DFT results

Compound	Space group	Case	Functional	Calculated bandgap energy [eV]	experiment
orthorhombic PbCaZnS3	Cmcm	-	DFT-HSE06	2.9	-
monoclinic LiNb3O8	P2_1/c	-	DFT-HSE06	4.6	band gap = 3.71 eV (powder, diffuse reflectance)
(110) monoclinic Rh4CoNi5 surface	C2/m	d_slab = 10.5 Å	HSEsol	0.0	-
Sn3S5Se	P31m	sheet, 2 layers	HSE06+D3	2.2	-